formula, space group, system, lab value, method, remark, top zone-centre optical mode [cm-1]
MgCdHg4Te6, P3m1, +1.5% biaxial strain in the (0001) plane, -, PBEsol, without LO-TO splitting, 249
Ca3AlN3, P4/mmm, +1% uniaxial strain along [001], -, PET-OMAD-S (machine-learned potential), without LO-TO splitting, 976
CuNbF6, "Fm-3m, #225", -, -, SevenNet-l3i5+D3(BJ) (machine-learned potential), without LO-TO splitting, 601
KNa2Sb, "Fm-3m, #225", -0.8% isotropic strain within the (001) plane, -, PBEsol, without LO-TO splitting, 149
AgYScAl, "F-43m, #216", -, -, PBEsol, without LO-TO splitting, 249
Ba2ZnCuP2, "P-6m2, #187", -, -, HSE06, without LO-TO splitting, 289
Ta3TiN2, P3m1, -, -, PET-OMat-S (machine-learned potential), without LO-TO splitting, 562
ScSeF, "C2/m, #12", -, -, r²SCAN+D3(BJ), without LO-TO splitting, 391
beta-MoB, -, +1.6% isotropic strain within the (001) plane, -, MACE-MPA-0 (machine-learned potential), without LO-TO splitting, 679
CdZn2Se3, "P31m, #157", -, -, r²SCAN, without LO-TO splitting, 221
Fe3Co4Ge, P4/mmm, at 2 GPa, -, HSE06, without LO-TO splitting, 302
stannite BeCu2SnS4, -, -, -, PET-OMAD-S (machine-learned potential), without LO-TO splitting, 558
Y2CuGa, "Fm-3m, #225", -, -, PET-OMat-S (machine-learned potential), without LO-TO splitting, 154
CsLaHgBr6, "P312, #149", at a pressure of 1 GPa, -, r²SCAN, without LO-TO splitting, 171
CaHgZn2Te4, "I-4, #82", -, -, PBEsol, without LO-TO splitting, 200
tetradymite-type Bi2Se2Te, -, +3.6% shear deformation between [1-100] and [11-20], "unstrained Bi2Se2Te (rhombohedral tetradymite-type, R-3m): highest zone-centre phonon 159 cm⁻¹ (300 K, polarised micro-Raman)", GFN1-xTB (tight binding), without LO-TO splitting, 207
ordered Si0.5Ge0.125Sn0.375, "R3m, #160", +2% isotropic strain within the (0001) plane, -, r²SCAN, without LO-TO splitting, 456
MnAlGe, I4mm, -, -, HISS, without LO-TO splitting, 445
Ag2CdSiTe4, I-42m, -, -, PBEsol, without LO-TO splitting, 343
Cr4In, "I4/m, #87", -, -, HSE06, without LO-TO splitting, 335
CsWBr6, "R-3m, #166", +3% isotropic strain within the (0001) plane, -, PBEsol, without LO-TO splitting, 227
Ti3TaIn2, "P4/mmm, #123", at a pressure of 7.5 GPa, -, PBEsol, without LO-TO splitting, 268
BaSnF6, "Cmme, #67", -, -, PBEsol, without LO-TO splitting, 530
BaHOCl, "P6_3mc, #186", -, -, r²SCAN+D3(BJ), without LO-TO splitting, 3773
Li3NbS3Te, "R3m, #160", -2% isotropic strain within the (0001) plane, -, PBEsol, without LO-TO splitting, 477
Zr3N2, R-3m, -1.2% uniaxial strain along [1-100], -, r²SCAN, without LO-TO splitting, 489
Sc3Sb2Se, "Immm, #71", -, -, r²SCAN, without LO-TO splitting, 241
Zr2PdAl3, "R-3m, #166", -, -, PBEsol, without LO-TO splitting, 454
La2Rh2AlSi, "P4mm, #99", at the lattice parameters of La2Co2AlSi, -, PET-OMat-S (machine-learned potential), without LO-TO splitting, 342
tetragonal BaPbO3, I4/mcm, -, -, r²SCAN, without LO-TO splitting, 621
Mn4Pd3Ni, "P4/mmm, #123", -, -, MACE-MPA-0 (machine-learned potential), without LO-TO splitting, 238
YVO4, "I4_1/amd, #141", -, highest zone-centre phonon 891.1 cm⁻¹ (Raman), PBEsol, without LO-TO splitting, 900